Computed values

Within LDA, a (1 1 0) slab of CaCu2Ga4Y (#38) (5.3 Å thin film) is found to have a calculated band gap of 0.00 eV.
A neutral Au-on-Te antisite in LiLa2AuO2Te2 (P-4m2) (32-atom cell) was studied in HSE06 (remark: doubtful: a missing or small moment may come from starting with too little spin, or none), where its calculated widest gap near the Fermi level equals 0.681 eV, its calculated gap between filled and empty levels equals 0.000 eV, its net spin moment of the cell equals 0.000 μB and its largest spin moment on one atom equals 0.000 μB.
Within r2SCAN, Cr2Ir3Pd2Rh9 (#42) is found to have a density of states within about 0.4 eV of the Fermi level of 1.041 states/eV per atom, a spin polarisation near the Fermi level of 19.75 %, a largest spin moment on one atom of 2.629 μB and an energy of mixing from CrRh6Pd and CrIr6Pd in the P4/mmm structure of -5.713 meV/atom.
Within r2SCAN, I_Te in mercuric telluride (HgTe) (#216) (dopant: I, 12.5%) is found to have a calculated gap between filled and empty levels of 0.000 eV.
An atomically thin sheet of Pt2S3Se3V (#8) (2 layers thick) was studied in r2SCAN+D3(BJ) (remark: doubtful), where its electron affinity equals 4.92 eV.
As measured, CaGeO3 (Pnma) has a volume of 10.32 Å³/atom (diffraction). Within LDA, cubic CaGeO3 perovskite (Pm-3m) is found to have a volume of 10.2 Å³ per atom.
Experimentally, CuInS2 (I-42d) has a density of 4.74 g/cm³ (roquesite, X-ray density) and a = 5.51, c = 11.06 Å (experimental value quoted from Hahn et al.). chalcopyrite copper indium disulfide (#122) was studied in r2SCAN, where its density equals 4.745 g/cm³, its mean distance to the nearest neighbour equals 2.356 Å, its lattice constant a equals 5.522 Å, its lattice constant c equals 11.13 Å and its mean distance from S to its 4 nearest neighbours equals 2.401 Å.
Within PBEsol, a (1 1 0) slab of Ir4MgSc5 (#123) (4.4 Å thin film) is found to have a work function of 3.66 eV.
Within PBEsol, the (110) surface of FeCo2Ni (P4mm) (7.0 Å film) is found to have a mean distance to the nearest neighbour of 2.400 Å, a distance between the film's outermost nuclei of 5.242 Å and a shortest distance between two atoms of 2.375 Å.
Within OFR2, a (1 0 0) slab of CoGe2Zr3 (#62) (10.6 Å thin film) is found to have a density of states within about 0.2 eV of the Fermi level of 0.721 states/eV per atom.
A sheet of UB2O6 (C2/c) (1 layer) was studied in r2SCAN+D3(BJ), where its formation energy equals -2.80 eV per atom.
Within r2SCAN+D3(BJ), a (1 0 0) slab of zinc diphosphide (ZnP2) (#33) (18.4 Å thin film) is found to have an ionization energy of 5.18 eV.
A neutral O vacancy (site 4 of 14) in α-Y2Si2O7 (P-1) (44-atom cell) was studied in HSE06, where its calculated widest gap near the Fermi level equals 3.999 eV and its calculated gap between filled and empty levels equals 3.999 eV.
Sb_Ga^{0} in GaGe2Sb (#122) (32-atom supercell) was studied in r2SCAN, where its density of states within about 0.4 eV of the Fermi level equals 0.270 states/eV per atom.
A (11-20) slab of ClHOSr (#186) (8.2 Å thin film) was studied in HISS, where its calculated band gap equals 6.50 eV.
V_Cu^{0} in CuNb5Pt4 (#123) (40-atom supercell, referenced to the pure elements) was studied in MS-B86bl (remark: doubtful: it includes the strain energy of another functional's geometry), where its formation energy equals 2.40 eV.